With PBEsol+U, we obtain for BaLaZr2O5 (space group P4/mmm) a density of states within about 0.2 eV of the Fermi level of 0.250 states/eV per atom.
With r2SCAN-L, we obtain for HfTiSe2Te2 (space group P3m1) ((0001) biaxial strain, ε∥ = +2%, ε⊥ = 0) a density of states within about 0.2 eV of the Fermi level of 0.268 states/eV per atom.
Calculations on PbSn (space group R-3m) (-1% uniaxial strain parallel to [1-100]) with PBEsol yield a density of states within about 0.2 eV of the Fermi level of 0.188 states/eV per atom, an energy relative to the unstrained cell of 0.433 meV/atom and a uniaxial stress, positive in tension of -0.374 GPa.
Calculations on W2NiAl3 (space group R-3m) (-4.5% uniaxial strain along [0001], other dimensions held) with LAK yield a density of states within about 0.2 eV of the Fermi level of 0.357 states/eV per atom.
Calculations on VMo6 (space group R-3m) with r²SCAN yield a density of states within about 0.2 eV of the Fermi level of 0.498 states/eV per atom.
With r²SCAN, we obtain for NaPVO4 (space group I-4) (remark: doubtful: the run may have ended in a false, metastable or unconverged electronic or spin state) a density of states within about 0.2 eV of the Fermi level of 0.726 states/eV per atom and a spin polarisation near the Fermi level of 100 %.
With SCAN, we obtain for Zn6Ag2B (space group Fm-3m) (remark: doubtful) a density of states within about 0.2 eV of the Fermi level of 0.354 states/eV per atom.
With r²SCAN, we obtain for RuCoAl2 (space group Fm-3m) a density of states within about 0.2 eV of the Fermi level of 0.411 states/eV per atom, a mean Fermi velocity of 5.895 10⁵ m/s, a Drude plasma energy (mean over directions) of 5.943 eV and a resistivity times mean free path, ρλ (mean over directions) of 10.46 10⁻¹⁶ Ω m².
With PBEsol, we obtain for Ca2CdNSb (space group P4/mmm) a density of states within about 0.2 eV of the Fermi level of 0.099 states/eV per atom, a shear modulus (Hill average) of 46.66 GPa, a Young's modulus (Hill average) of 113.9 GPa, an elastic constant C11 of 129.3 GPa, an elastic constant C12 of 22.90 GPa and an elastic constant C13 of 45.59 GPa.
Calculations on NbNiSn (space group F-43m) with r²SCAN yield a density of states within about 0.2 eV of the Fermi level of 1.153 states/eV per atom and a mean Fermi velocity of 2.393 10⁵ m/s.
Calculations on Rh (space group P6_3/mmc) (+2% isotropic strain within the (0001) plane) with PBEsol yield a density of states within about 0.2 eV of the Fermi level of 1.540 states/eV per atom, a mean Fermi velocity of 3.933 10⁵ m/s, a Drude plasma energy (mean over directions) of 7.817 eV, a Drude plasma energy (in the basal plane) of 7.843 eV, a Drude plasma energy (along c) of 7.766 eV and a resistivity times mean free path, ρλ (mean over directions) of 4.067 10⁻¹⁶ Ω m². As measured, Rh (Fm-3m) has a product of resistivity and mean free path of 4.5 10⁻¹⁶ Ω m² (film, by Fuchs' model, Fuchs-Sondheimer fit of resistivity against thickness). As measured, unstrained Rh (Fm-3m) has a plasma energy of 4.16 eV (from infrared Drude fit, optical).
With r2SCAN+SOC, we obtain for ZrPt2 (space group Immm) a density of states within about 0.2 eV of the Fermi level of 0.589 states/eV per atom and a mean Fermi velocity of 3.442 10⁵ m/s.
Calculations on SrMgAu2Si2 (space group P-3m1) (keeping the SrMgCu2Si2 lattice) with LDA yield a density of states within about 0.2 eV of the Fermi level of 0.336 states/eV per atom.
Calculations on Hf2PdSi2 (space group Immm) (at 4.5 GPa) with PBEsol yield a density of states within about 0.2 eV of the Fermi level of 0.523 states/eV per atom.
With HSE12s, we obtain for Zr2V3Cr (space group R-3m) a density of states within about 0.2 eV of the Fermi level of 0.632 states/eV per atom.
With HSE06, we obtain for Pd5Au (space group P4/mmm) (remark: doubtful: it relaxed to a cell whose proportions differ from the given one's by over 8%) a density of states within about 0.2 eV of the Fermi level of 0.830 states/eV per atom.
With BEEF-vdW, we obtain for Ta2Nb2AsN3 (space group Pmm2) (-0.8% isotropic strain within the (001) plane) a density of states within about 0.2 eV of the Fermi level of 0.120 states/eV per atom, an energy relative to the unstrained cell of 2.916 meV/atom and a mean in-plane stress, positive in tension of -4.405 GPa.
Calculations on La2ScSn2 (space group Immm) (keeping the La2ScGe2 lattice) with r2SCAN+SOC yield a density of states within about 0.2 eV of the Fermi level of 0.851 states/eV per atom.
With r²SCAN, we obtain for Ta3RuN4 (space group P-6m2) a density of states within about 0.2 eV of the Fermi level of 0.459 states/eV per atom.
With PBEsol, we obtain for A15 V3Sn (-0.5% isotropic strain within the (001) plane) a density of states within about 0.2 eV of the Fermi level of 1.564 states/eV per atom, an energy relative to the unstrained cell of 0.258 meV/atom and a mean in-plane stress, positive in tension of -0.795 GPa.
With r²SCAN, we obtain for ordered Sn1.5Ge1.5Pb (space group R3m) a density of states within about 0.2 eV of the Fermi level of 0.104 states/eV per atom.
With rVV10, we obtain for MoO2I2 (space group C2/c) (at 4 GPa) a density of states within about 0.2 eV of the Fermi level of 0.193 states/eV per atom.
With r²SCAN, we obtain for RuRhAu2 (space group I-4m2) a density of states within about 0.2 eV of the Fermi level of 1.347 states/eV per atom and a mean Fermi velocity of 2.339 10⁵ m/s.
Calculations on InGa3AsSb3 (space group Cm) with LDA yield a density of states within about 0.2 eV of the Fermi level of 0.384 states/eV per atom.
With LDA, we obtain for VNbN2 (space group Pmm2) a density of states within about 0.2 eV of the Fermi level of 0.141 states/eV per atom.
Calculations on Mg4IrCu (space group I422) (at 2.5 GPa) with AM05 yield a density of states within about 0.2 eV of the Fermi level of 0.228 states/eV per atom.
Calculations on YCu4Zn2 (space group I4/mmm) (+0.75% isotropic strain within the (001) plane) with r²SCAN yield a density of states within about 0.2 eV of the Fermi level of 0.450 states/eV per atom, an energy relative to the unstrained cell of 1.161 meV/atom and a mean in-plane stress, positive in tension of 1.697 GPa.
Calculations on TaVMoRh (space group F-43m) with PBEsol yield a density of states within about 0.2 eV of the Fermi level of 1.172 states/eV per atom, a mean Fermi velocity of 2.591 10⁵ m/s, a shear modulus (Hill average) of 96.69 GPa, a Young's modulus (Hill average) of 256.8 GPa, an elastic constant C11 of 388.9 GPa and an elastic constant C12 of 178.6 GPa.
With r²SCAN, we obtain for MgZr3Ti2 (space group P4/mmm) a density of states within about 0.2 eV of the Fermi level of 1.006 states/eV per atom, a Drude plasma energy (mean over directions) of 3.605 eV, a Drude plasma energy (in the basal plane) of 3.967 eV, a Drude plasma energy (along c) of 2.740 eV, a resistivity times mean free path, ρλ (mean over directions) of 13.35 10⁻¹⁶ Ω m² and a resistivity times mean free path, ρλ (in the basal plane) of 10.71 10⁻¹⁶ Ω m².
Calculations on ZrCuAl2 (space group P4/mmm) with r²SCAN yield a density of states within about 0.2 eV of the Fermi level of 0.370 states/eV per atom and a mean Fermi velocity of 5.856 10⁵ m/s.
With PBEsol, we obtain for Y2NiZnSi2 (space group Pmm2) (at 5 GPa) (remark: doubtful: it relaxed to a cell whose proportions differ from the given one's by over 8%) a density of states within about 0.2 eV of the Fermi level of 0.547 states/eV per atom.
Calculations on YCoSn2 (space group Cmcm) with SG4 yield a density of states within about 0.2 eV of the Fermi level of 0.516 states/eV per atom.